Computed values

BeCa2N4Sc2 (I4/mmm) by r²SCAN => formation energy from the elements -1.48 eV/atom
Pt3Sb2Ti3Zn (Cc) by r²SCAN => net magnetization 0.00 μB per atom
F3O3Pb2V (Cm) by HSE => calculated direct gap Eg^dir 4.16 eV
URhPdGaGe (P4/nmm) by r²SCAN => net magnetization 0.00 μB per atom
Cl5Re (C2/c) by r²SCAN+rVV10 => formation energy from the elements -0.83 eV/atom; vs experimental value: Cl5Re (P21/c): formation enthalpy -89 kcal/mol, or -0.643 eV/atom (single crystal, 298 K)
YCu4In (F-43m) by r²SCAN => net magnetization 0.00 μB per atom
Eu2PtSbCl (R3m) by r²SCAN => formation energy from the elements -1.57 eV/atom
TbAuSn (P63mc), compare: structure by PBEsol against the same structure => relative energy ΔE_PBEsol referenced to the lower-energy structure reported for the trial 24 meV/atom
Cl4O4S3 (P1) by rev-vdW-DF2 => cell volume per atom 23.6 Å^3/atom
SrCeF6 (P21/m), no spin by r²SCAN => formation energy from the elements -4.12 eV/atom
Cs2Se (P4_2/mnm) by r²SCAN+rVV10 => net magnetization 0.00 μB per atom
MgNiSb (I4/mmm) by r²SCAN+rVV10 => calculated density 5.80 g/cm³, E_coh 3.34 eV/atom, DOS at EF 0.548 per eV per atom
Ti3Ru3Ge2P (P-62m) by r²SCAN => net magnetization 0.00 μB per atom
CsPbI3 (P4/mbm) by r²SCAN+rVV10 => cell volume per atom 47.7 Å^3/atom; vs experimental value: CsPbI3 (Pnma): volume 47.46 Å³/atom (295 K, diffraction)
BaCuPrTe3 (Cmcm) by GGA-PBE => calculated density 6.00 g/cm³, formation energy with respect to competing phases -18 meV/atom
As3CsMn4 (P4/mmm) by r²SCAN => shear modulus of elasticity 23 GPa, elastic modulus 57 GPa